Calculated properties

fluorite TiO2 (Fm-3m) (at 6 GPa) was studied in rigid-ion Morse (force field), where its volume equals 9.7 Å³ per atom. In experiments on TiO2 (P42/mnm) at ambient pressure, the volume is 10.41 Å³/atom (diffraction). Within GGA-PBE, Zr3TiO8 (I-42m) is found to have a volume of 11.3 Å³ per atom. Within PET-MAD-S 1.6 (machine-learned potential), ordered Sn0.5Ge0.5 (I-4m2) (+2% [110] uniaxial strain) is found to have a volume of 23.6 Å³ per atom. Within DFT-LDA, Co6HfZr2Si6 (C2/m) (+1.5% [100] uniaxial strain) is found to have a volume of 12.9 Å³ per atom.